First-principles data

PBE+U gives orthorhombic gadolinium orthoferrite a volume per atom of 12 Å3/atom. Experimentally, it has a volume of 11.50 Å³/atom (diffraction).
DFT (r2SCAN) gives zinc-blende indium arsenide (F-43m, No. 216) a volume per atom of 28 Å3/atom. Experimentally, InAs (F-43m) has a volume of 27.79 Å³/atom (diffraction).
rev-vdW-DF2 predicts that ErCl3 (C2/m) has a volume per atom of 29 Å3/atom.
LAK gives YAu2 (I4/mmm) a volume per atom of 22 Å3/atom.
HSEsol gives Sr4V2O4(Se2O5)(SeO3)4 (Fdd2, No. 43) a volume per atom of 15 Å3/atom. In experiments on Sr4V2O4(Se2O5)(SeO3)4 (Fdd2), the volume is 14.90 Å³/atom (296 K, diffraction).
r2SCAN+rVV10 gives hexagonal La2O3 (P-3m1) a volume per atom of 16 Å3/atom. Experiment gives La2O3 (Ia-3) a volume of 18.62 Å³/atom (diffraction).
vdW-DF3-opt2 predicts that BaB6 (barium hexaboride) (Pm-3m, No. 221) has a volume per atom of 11 Å3/atom. In experiments on it, the volume is 11.11 Å³/atom (diffraction).
PBE+D3 gives spinel LiTi2O4 a volume per atom of 10 Å3/atom. Experiment gives it a volume of 10.55 Å³/atom (diffraction).
AM05 gives NaCl-type lanthanum antimonide a volume per atom of 34 Å3/atom. In the lab, it shows a volume of 33.93 Å³/atom (diffraction).
r2SCAN+rVV10 predicts that AgTaO3 (silver tantalate) (R3c, No. 161) has a volume per atom of 12 Å3/atom. Experimentally, AgTaO3 (R3c) has a volume of 12.10 Å³/atom (diffraction).
revPBE+D3 gives KV2O4(IO3)3 (Ima2, No. 46) a volume per atom of 15 Å3/atom. In experiments on KV2O4(IO3)3 (Ima2), the volume is 15.30 Å³/atom (293 K, diffraction).
r2SCAN0 gives L12 FeNi3 a volume per atom of 11 Å3/atom. In the lab, it shows a volume of 11.14 Å³/atom (diffraction).
vdW-DF3-opt2 predicts that rhombohedral bismuth triiodide (R-3, No. 148) has a volume per atom of 42 Å3/atom. In the lab, BiI3 (R-3) shows a volume of 42.23 Å³/atom (diffraction).
HSEsol predicts that corundum-type V2O3 (R-3c) has a volume per atom of 10 Å3/atom. When it is measured, the volume is 9.86 Å³/atom (diffraction).
BEEF-vdW gives ZnSO4·7H2O (P212121) a volume per atom of 10 Å3/atom.
rev-vdW-DF2 gives CrB-type ZrPt a volume per atom of 19 Å3/atom. As measured, ZrPt (Pm-3m) has a volume of 18.13 Å³/atom (diffraction).